Simulation summary

We ran DFT-HSE06 on W2ScLuN6 in Cm and found that its calculated direct band gap is 2.56 eV and its calculated band gap including spin-orbit coupling is 2.36 eV.
When NaSbSe2 in Fd-3m is calculated with DFT-HSE06, the calculated direct band gap is 1.68 eV. As measured, NaSbSe2 (Fm-3m) has a band gap of 1.3 eV (298 K, approximate).
When InYCs2Cl6 in Fm-3m is calculated with DFT-HSE06, the calculated direct band gap is 3.96 eV.
When W7Hg3As2S12 in P1 is calculated with DFT-HSE06, the calculated direct band gap is 1.91 eV, the ρ is 5.95 g/cm3 and the formation energy with respect to competing phases is 28 meV/atom.
When 2H-MoSe2 in P6_3/mmc is calculated with DFT-HSE06, the calculated direct band gap is 1.72 eV. In experiments on it, the smallest direct gap is 1.54 eV (spectroscopic ellipsometry).
We ran DFT-HSE06 on BiLi3Se3 in R3c and found that its calculated direct band gap is 3.16 eV.
We ran DFT-HSE06 on ordered K0.5Na0.5CN in R-3m and found that its calculated direct band gap is 7.05 eV.
When ZnNBr2 in P2/m is calculated with DFT-HSE06, the calculated direct band gap is 3.65 eV.